We ran r2SCAN+rVV10 on Nb3Te2 (I4/mmm) and found that its magnetic moment is 0.0 μB/atom.
When Bi2GeO5 (Cmc21) is calculated with HSE06 with spin-orbit coupling, the computed band gap is 3.5 eV. In experiments on Bi2GeO5 (orthorhombic, Cmc21), the optical gap is 3.35 eV (powder, nanostructure, from absorption edge near 370 nm, nanosheet microflowers, UV-vis diffuse reflectance).
We ran r2SCAN+rVV10 on the Sm2MgSe4 (100) surface (Fd-3m) (remark: may be polar) and found that its surface formation energy is 0.8 J m⁻².
We ran r2SCAN meta-GGA on Ti2InC (P63/mmc) and found that its heat of formation is -0.8 eV atom⁻¹.
We ran r2SCAN meta-GGA on defect chalcopyrite CdIn2Te4 (I-4) and found that its volume per atom is 36 A^3/atom. In the lab, CdIn2Te4 (I-4) shows a volume of 34.10 Å³/atom (diffraction).
We ran r2SCAN+rVV10 on Ga4Bi3As (I-42m) and found that its volume per atom is 29 A^3/atom.
We ran r2SCANh on Mg8Zn7GeSi16As32 (I-4) and found that its volume per atom is 23 A^3/atom.
When CdGaON (Pca21) is calculated with r2SCAN meta-GGA, the bulk modulus B0 is 148 GPa.
When the Zr4Cd2O (40-3) surface (C2/m) is calculated with r2SCAN meta-GGA, the surface formation energy is 1.5 J m⁻².
When interstitial Ag in Cu6Zn3Sn3Se4S8 (Cm) is calculated with the study of a defect (r2SCAN, against HSE06's band edges), the defect formation energy (DFE) with EF at the center of the band gap, under defect-favoring growth conditions is 1.49 eV and the interstitial formation energy at mid-gap (elemental reference) is 1.49 eV.
When the LiBeBO3 (100) surface (P-1) is calculated with HSE06, as a correction to r2SCAN+rVV10, the ionization energy (HSE06) is 8.04 eV and the EA (HSE06) is -0.18 eV.
We ran r2SCAN meta-GGA on a V_S^{0} center in NaAsS2 (P21/c) (μ_S at the S-rich limit) and found that its energy of formation is 1.2 eV.
We ran r2SCAN meta-GGA on the La2CrO6 (20-1) surface (C2/c) and found that its electron affinity χ from a semilocal functional is 4.23 eV and its semilocal ionization energy is 6.72 eV.
We ran r2SCAN meta-GGA on TiAl2 (Cmmm) and found that its average formation energy E_f for a vacancy set is 1.66 eV.
When TiTe5 (Cmcm) is calculated with vdW-DF3-opt2, the theoretical density is 6.08 g/cc, the decomposition energy (negative if stable) is 9 meV per atom and the total density of states (TDOS) at EF is 0.22 per eV per atom.
We ran r2SCAN meta-GGA on the La3Ni3Ga (021) surface (Cmcm) (spin-unpolarized) and found that its surface formation energy is 0.9 J m⁻².
We ran GW (G0W0 from r2SCAN) on Ca3SnSe4 (P4/mmm) (start: r²SCAN) and found that its computed band gap is 0.9 eV.
We ran r2SCAN meta-GGA on the ErZr2Fe9 (10-14) surface (R-3m) and found that its surface formation energy is 2.4 J m⁻².
We ran PBEsol, at the ground state's structure on Sr3AlO4F (I4/mcm) (site: Sr2) and found that its estimated depth of the Ce³⁺ 5d level below the conduction band edge is 0.76 eV.
When rhombohedral B4C (R-3m) is calculated with r2SCAN meta-GGA, the heat of formation is 0.0 eV atom⁻¹. In the lab, it shows a formation enthalpy of -17.1 kcal/mol (298 K).
When La3Zn3Al2 (Cmcm) is calculated with r2SCAN meta-GGA, the theoretical density is 5.74 g/cc, the decomposition energy (negative if stable) is 19 meV per atom, the energy of cohesion is 3.35 eV atom⁻¹ and the total density of states (TDOS) at EF is 0.61 per eV per atom.
When the Y3GaO6 (010) surface (Cmc21) is calculated with the study of adsorption in HSE06+D4 (starting from r2SCAN's structures), the OH adsorption energy (HSE06+D4) is 0.20 eV.
We ran RPBE on YMgCu4 (F-43m) and found that its DFT-RPBE adsorption energy E_ads of H is -0.381 eV, its RPBE adsorption energy of CO is -1.36 eV and its relative adsorption energy Ead(H) − Ead(CO) at the RPBE level is 0.98 eV.
We ran r2SCAN meta-GGA on the LaPtSi2 (001) surface (Cmcm) and found that its surface formation energy is 1.2 J m⁻².
When ZrNbB2 (Amm2) is calculated with r2SCAN+rVV10, the volume per atom is 12 A^3/atom.
We ran r2SCAN meta-GGA on beta-magnesium silver antimonide and found that its theoretical density is 6.33 g/cc, its decomposition energy (negative if stable) is 46 meV per atom, its energy of cohesion is 2.62 eV atom⁻¹ and its total density of states (TDOS) at EF is 0.10 per eV per atom.
When FeNi4 (Cmmm) is calculated with r2SCAN meta-GGA, the bulk modulus B0 is 212 GPa.
When Ga3O3N (Imm2) is calculated with HSE06 hybrid DFT, the computed band gap is 2.4 eV.
We ran G0W0 from r2SCAN on barium tetratitanate (Pmmn) and found that its computed fundamental band gap from G₀W₀ is 4.69 eV. Measurements on BaTi4O9 (Pmmn) find a band gap of 3.7 eV.
We ran the study of a defect (r2SCAN, against HSE06's band edges) on a Be_i center in Ca3Ta2O8 (I41/a) and found that its defect formation energy (DFE) with EF at the center of the band gap, under defect-favoring growth conditions is -0.96 eV and its interstitial formation energy at mid-gap (elemental reference) is -2.30 eV.
We ran r2SCAN meta-GGA on the TaNiP (013) surface (Pnma) (spin-unpolarized) and found that its work function is 4.4 eV.
When the Tl2ZnGeTe4 (110) surface (I-42m) is calculated with r2SCAN+rVV10, the ionization potential (IP) is 4.5 eV.